First-principles data

## AgCoF5 (C2/c)
r2SCAN results
volume per atom: 13.5 A^3/atom
measured: volume 13.41 Å³/atom (293 K, diffraction)

## Br2 Cl2 Co1 Li2 (Cmmm, orthorhombic)
HSE06 results
formation enthalpy: -1.51 eV atom⁻¹